Simulation summary

With DFT-r2SCAN, we obtain for In4NiCuAg2 (P-6m2) (2 + 2 superlattice) a density of 8.820 g/cc, a mean nearest-neighbour distance of 2.765 Å, an a-axis lattice constant of 3.162 Å, a unit-cell parameter c of 34.67 Å, an average distance from Cu to its 6 nearest neighbors of 2.753 Å and an average distance from Ni to its 6 nearest neighbors of 2.635 Å.
With DFT-PBEsol, we obtain for In2BrCl (Pmmm) (3 + 3 superlattice) (remark: doubtful) a mean electronic dielectric constant ε_∞ of 6.876 and an isotropically averaged refractive index n(λ → ∞) of 2.622.
With TASK, we obtain for Ga2S2Te (I41md) a median ħω of optical transitions of 6.735 eV.
Calculations on MnTaO2F4 (P4/mmm) (2 + 2 superlattice) with DFT-r2SCAN (remark: not the ground state) yield a 589 nm reflectivity of 3.884 %, a n(589 nm) of 1.410, a k (589 nm) of 0.244, a n(193 nm) of 1.216 and a k (193 nm) of 0.721.
Calculations on MgCd3Se2S2 (R3m) (2 + 2 superlattice) with DFT-r2SCAN yield an atomic volume of 26 Å^3/atom.
With MGGAC, we obtain for Pd2MnGe (Cmcm) a N(E) within ~0.4 eV of E_F of 0.353 states/eV per atom, a near-E_F spin polarization of -11.51 % and a largest on-site spin moment of 4.164 μ_B.
With DFT-r2SCAN, we obtain for YSeS (Pmmm) (1 + 1 superlattice) an average S nearest-neighbor distance of 2.400 Å.
With DFT-PBEsol, we obtain for Am2O2BrCl (P21/m) (2 + 2 superlattice) a density of 9.676 g/cc, a mean nearest-neighbour distance of 2.545 Å, an a-axis lattice constant of 6.974 Å, a cell parameter along the b axis of 3.945 Å, a unit-cell parameter c of 7.903 Å and a conventional unit cell angle β of 90.26 deg.
Calculations on L1₂-ordered AgPt3 with vdW-DF-cx yield an atomic volume of 15 Å^3/atom. Experiment gives it a volume of 14.83 Å³/atom (diffraction).
With DFT-HSE06, we obtain for ReSTe (F-43m) a calculated band gap E_g of 0.6 eV.
Calculations on PbBa8GeP2 (P4/mmm) (1 + 1 superlattice) with DFT-HSE06 yield an E_form of -0.7 eV per atom.
Calculations on ordered KBr0.5Cl0.5 (P4/nmm) (2 + 2 superlattice) with DFT-PBEsol yield an atomic volume of 33 Å^3/atom.
Calculations on WNi4CoFe2 (P4/mmm) (1 + 1 superlattice) with EAM (force field) yield an atomic volume of 12 Å^3/atom.
Calculations on Ga2In2AsPSb2 (P2) (1 + 1 superlattice) with DFT-r2SCAN yield an average distance from P to its 4 nearest neighbors of 2.522 Å and an average distance from As to its 4 nearest neighbors of 2.589 Å.
With TASK, we obtain for cubic NbSrO3 a calculated band gap E_g of 0.0 eV.
With PET-OMat-S (machine-learned potential), we obtain for AlB2-type magnesium diboride (P6/mmm) an E_form of -0.1 eV per atom. Experimentally, it has a formation enthalpy of -55.66 kJ/mol, or -0.1923 eV/atom (calorimetry).
Calculations on AlCo4Mn2Ge (P4/mmm) (1 + 1 superlattice) with PET-OMat-S (machine-learned potential) yield an E_form of -0.3 eV per atom.
Calculations on Y4GePTe2 (Cmmm) with optB88-vdW yield a N(E) within ~0.4 eV of E_F of 0.281 states/eV per atom.
Calculations on Ir5Ti (Cmmm) with vdW-DF yield a N(E) within ~0.4 eV of E_F of 0.832 states/eV per atom.
Calculations on lanthanum lutetium oxide (P2/c) (2 + 2 superlattice) with DFT-HSE06 yield an atomic volume of 15 Å^3/atom.
Calculations on HfTi6In (P-6m2) with DFT-PBEsol yield a calculated band gap E_g of 0.0 eV.
With r2SCAN+rVV10, we obtain for Mo2VTiSe4Te4 (P3m1) (2 + 2 superlattice) an atomic volume of 24 Å^3/atom.
Calculations on GaAlCoIr2FeMn2 (Pmm2) (1 + 1 superlattice) with HISS yield a largest on-site spin moment of 4.139 μ_B.
With MS-B86bl, we obtain for YScN2 (P4/mmm) (1 + 1 superlattice) an atomic volume of 13 Å^3/atom.